Ba2CaTaO6 (C2/m), +0.5% biaxial strain in the (001) plane | MACE-MPA-0 (machine-learned potential) | E_strain: 0.383 meV/atom | average in-plane normal stress (+ tensile, − compressive): 0.767 GPa
rhenium silver fluoride (ReAgF6) (R-3) | r2SCAN (remark: doubtful) | unit-cell edge length a: 5.209 angstrom | unit-cell parameter c: 15.10 angstrom
MgZr4N5 (I4/m) | r2SCAN | average volume per atom: 11.8 Å3/atom
tungsten hafnium carbide (W2Hf2C3) (C2/m) | RPA@r2SCAN | enthalpy of formation: -0.58 eV atom⁻¹
hafnium zirconium nitride (Hf2Zr3N4) (P-3m1) | r2SCAN | average volume per atom: 13.2 Å3/atom
magnesium mercury telluride (MgHg2Te3) (P-3m1), lattice parameters set to CdHg2Te3 values | r2SCAN | computed band-gap energy: 0.00 eV
Fe9Co2Ni (P4/mmm) | TASK | near-Fermi-level density of states (DOS, window half-width ≈ 0.4 eV): 0.487 states/eV per atom | spin polarization around the Fermi energy: -47.57 % | largest local spin magnetic moment μ_spin: 2.998 μB
Hf-Pd-Cu compound HfPdCu (I4mm) | PBEsol | elastic constant C13: 121.2 GPa | elastic constant C33: 310.4 GPa | elastic constant C44: 68.16 GPa | Poisson's ratio (Hill): 0.336 | longitudinal sound speed in the polycrystalline material: 4.503 km s⁻¹ | transverse acoustic velocity vT in polycrystalline form: 2.239 km s⁻¹
titanium nickel gallium nitride (Ti4NiGaN2) (P-6m2), under uniaxial strain of -1% in the [1-100] direction | r2SCAN | average strain perpendicular to the loading direction: 0.292 %
hafnium chromium aluminum carbide (HfCr3Al2C2) (P3m1) | TM | enthalpy of formation: -0.25 eV atom⁻¹
UNi5Al2 (I4/mmm) | PBEsol | average volume per atom: 12.7 Å3/atom
InAgGeSe4 (I-4) | GAM (remark: doubtful) | direction-averaged hole mass mh (harmonic mean): 1.487 m₀
Au-Cu-Sn compound AuCu2Sn4 (C2/m) | HSE06 | average volume per atom: 21.1 Å3/atom
Al3SbAs2 (P-3m1), P-3m1 order with 33% unlike pairs | TM | computed band-gap energy: 0.00 eV
WSSe (P3m1), +1.5% biaxial (0001) strain at constant perpendicular cell length | HSE06+D3 | computed Eg (direct): 0.962 eV | direction-averaged hole mass mh (harmonic mean): 0.764 m₀ | E_strain: 7.196 meV/atom | average in-plane normal stress (+ tensile, − compressive): 4.059 GPa; vs measured: WSSe (alloy, P63/mmc): optical gap = 1.77 eV (1 layer, micro-photoluminescence peak)
Hf-Ti-Zn-Al compound HfTi2Zn2Al2 (C2/m), (001) plane strained biaxially by +2.25% | PET-MAD-S 1.6 (machine-learned potential) | average volume per atom: 16.7 Å3/atom